DFT results

PZT 50/50 [I4mm]
functional: PBE
volume: 14 Å³/atom

Ag₃Sn [P-6m2]
functional: WC
volume: 19 Å³/atom
measured: Ag3Sn (Pmmn): volume 18.49 Å³/atom (diffraction)

RuBN₂ [P-6m2]
functional: LDA
remark: doubtful: it relaxed to a cell whose proportions differ from the given one's by over 8%
volume: 11 Å³/atom

3C-aluminum nitride, +2.25% biaxial strain in the (111) plane
functional: PBEsol
volume: 11 Å³/atom
measured: unstrained AlN (P63mc): volume 10.43 Å³/atom (diffraction)